DFT results

formula, symmetry, functional, cell volume per atom [Å³ per atom], experiment
PdTe, No. 160, r²SCAN, 22.7, PdTe (P63/mmc): volume = 21.17 Å³/atom (diffraction)
Bi2Ag4O5, No. 52, r²SCAN, 16.5, volume = 16.22 Å³/atom (diffraction)
AlNiTe, No. 160, r2SCAN+rVV10, 19.6, -
Bi2Te3-type In2Te3, No. 166, r2SCAN+rVV10, 30.9, In2Te3 (F-43m): volume = 35.18 Å³/atom (diffraction)